First-principles data

* ordered W0.5Mo0.5O3 in P4cc, no. 103, at a pressure of 7.5 GPa: DFT (PBEsol) relative change in volume ΔV/V_0 -7.641 %
* Sn4SSeTe2 in C2/m: SevenNet-0 (machine-learned potential) mean atomic volume 29.4 Å3/atom
* MoRu2Ti in P4/mmm, no. 123: DFT (PBEsol) (remark: without LO-TO splitting) top zone-centre optical mode 283 cm-1
* CoPtAl2 in Fm-3m: optB88-vdW mean atomic volume 13.3 Å3/atom
* ordered Ga0.5Al0.5N in Pm, no. 6: DFT-LDA (remark: doubtful: it includes the strain energy of another functional's geometry) structural energy difference relative to the P2/m form -3.49 meV atom⁻¹
* hexagonal CuSe, biaxial ε_∥ = +0.75%, (0001) plane: DFT (PBE) mean atomic volume 20.8 Å3/atom; vs experimental value: unstrained CuSe (P63/mmc): volume = 19.31 Å³/atom (diffraction)
* HfSSe in P3m1, no. 156: PET-OMAD-S+D3(BJ) (machine-learned potential) lowest optical phonon frequency at Γ (imaginary shown as negative) 113.1 cm-1
* AgAsS3Sr in Cc, no. 9: DFT (PBE) m_e* 0.69 m_0
* SeTeW in Cm, no. 8, biaxial ε_∥ = -0.8%, (001) plane: rVV10 longest Te bond length in the first coordination shell 2.767 angstrom, lattice strain Δd/d_0 of the (001) planes 0.319 %
* Si4TaV in C222, no. 21: r2SCAN meta-GGA enthalpy of formation -0.44 eV atom⁻¹
* AlInO3 in R32, no. 155, biaxial ε_∥ = +1%, (0001) plane: r2SCAN meta-GGA m_e* 0.28 m_0
* hexagonal GaInO3 in P6_3/mmc, no. 194, +3% axial strain along [0001] at fixed cross-section: DFT (PBE) (remark: doubtful) hole effective mass (harmonic mean over directions) 1.722 m_0